{"formula": "monoclinic PtSe4Sn", "sg": "P2/m, #10", "case": "two-dimensional crystal, 4L", "xc": "optB88-vdW", "electron affinity (EA) [eV]": 5.20}
{"formula": "Al6TeSe3S2", "case": "sheet", "xc": "LDA", "remark": "doubtful", "electron affinity (EA) [eV]": 4.17}
{"formula": "rhombohedral P2S6Sn", "sg": "R3, #146", "case": "two-dimensional crystal, 2L", "xc": "HSE06@PBE", "electron affinity (EA) [eV]": 4.73}
{"formula": "(10-10) hexagonal GaN surface", "case": "8.3 Å slab", "xc": "PBE", "electron affinity (EA) [eV]": 3.96, "experimental value": "electron affinity = 4.06 eV ((10-10) face, scanning tunnelling spectroscopy in vacuum)"}
{"formula": "(11-20) rhombohedral ordered In0.2Ga0.8As0.8Sb0.2 surface", "sg": "R3m, #160", "case": "6.2 Å slab", "xc": "PBEsol", "electron affinity (EA) [eV]": 4.75}
{"formula": "(11-20) rhombohedral Ga2O3 surface", "sg": "R-3, #148", "case": "7.6 Å slab", "xc": "HSE06@PBE", "electron affinity (EA) [eV]": 5.48, "experimental value": "Ga2O3 (C2/m): electron affinity = 4 eV"}
{"formula": "(100) orthorhombic ordered Cd0.5Hg0.5S surface", "sg": "Pmn21, #31", "case": "8.5 Å slab", "xc": "r²SCAN", "electron affinity (EA) [eV]": 4.44}
{"formula": "(11-20) trigonal AsGaInN surface", "sg": "P3m1, #156", "case": "7.5 Å slab", "xc": "PBEsol", "electron affinity (EA) [eV]": 4.52}
{"formula": "rhombohedral Bi2SSe2", "sg": "R-3m, #166", "case": "two-dimensional crystal, 2L", "xc": "r²SCAN+rVV10", "electron affinity (EA) [eV]": 5.07}
{"formula": "(110) zinc-blende CSi surface", "case": "d_slab = 7.8 Å, hydrogen termination", "xc": "MS2", "electron affinity (EA) [eV]": 2.94}
{"formula": "(001) rock-salt AlN surface", "case": "22.2 Å slab", "xc": "PBEsol", "electron affinity (EA) [eV]": 1.37, "experimental value": "AlN (wurtzite, P63mc): electron affinity = 1.9 eV (298 K)"}
{"formula": "rhombohedral ordered In0.5Ga0.5Se", "sg": "R3m, #160", "case": "two-dimensional crystal, 3L", "xc": "HSE06@PBE", "remark": "doubtful", "electron affinity (EA) [eV]": 4.61}
{"formula": "ordered As2Se2.5S0.5", "case": "two-dimensional crystal", "xc": "HSE06", "electron affinity (EA) [eV]": 3.46}
{"formula": "4H-SnS2", "sg": "P63mc", "case": "sheet, 3 layers", "xc": "LDA", "remark": "doubtful", "electron affinity (EA) [eV]": 5.56, "experimental value": "SnS2 (P-3m1): electron affinity = 4.16 eV (single crystal, 300 K, slight surface contamination, possible band bending, XPS and IPES)"}
{"formula": "ordered BiSbSe0.5Te2.5", "case": "two-dimensional crystal", "xc": "r²SCAN", "remark": "doubtful", "electron affinity (EA) [eV]": 4.36}
{"formula": "InGaN2", "sg": "Pmc21", "case": "(010) surface, 11.8 Å film", "xc": "HSE06@PBE", "electron affinity (EA) [eV]": 4.58}
{"formula": "(11-20) rhombohedral ordered AlP0.5As0.5 surface", "sg": "R3m, #160", "case": "4.0 Å slab", "xc": "PBE", "electron affinity (EA) [eV]": 3.73}
{"formula": "O2Ti(B)", "sg": "C2/m, #12", "case": "(001) facet, 6.3 Å slab", "xc": "PBEsol", "electron affinity (EA) [eV]": 4.37, "experimental value": "TiO2 (phase not stated): electron affinity = 3.9 eV"}
{"formula": "hexagonal AsB", "sg": "P63/mmc, #194", "case": "two-dimensional crystal, 1L nanosheet", "xc": "HSE06", "electron affinity (EA) [eV]": 4.02}
{"formula": "ScInO3", "sg": "R3c", "case": "(11-20) surface, 10.8 Å film", "xc": "PBEsol", "electron affinity (EA) [eV]": 4.50}
{"formula": "monoclinic O8Sn3V2", "sg": "C2, #5", "case": "two-dimensional crystal, 1L nanosheet", "xc": "rev-vdW-DF2", "electron affinity (EA) [eV]": 3.60}
{"formula": "rucklidgeite (PbBi2Te4)", "sg": "R-3m", "case": "sheet, 1 layer", "xc": "PBE", "electron affinity (EA) [eV]": 4.40}
{"formula": "(100) tetragonal BaCdFSb surface", "sg": "P4/nmm, #129", "case": "9.1 Å slab", "xc": "r²SCAN", "electron affinity (EA) [eV]": 2.15}
{"formula": "zinc-blende InP", "sg": "F-43m", "case": "(110) surface, 8.4 Å film", "xc": "PBEsol+D3", "electron affinity (EA) [eV]": 3.89, "experimental value": "electron affinity = 4.38 eV (single crystal, (110) face, photoelectric threshold minus gap)"}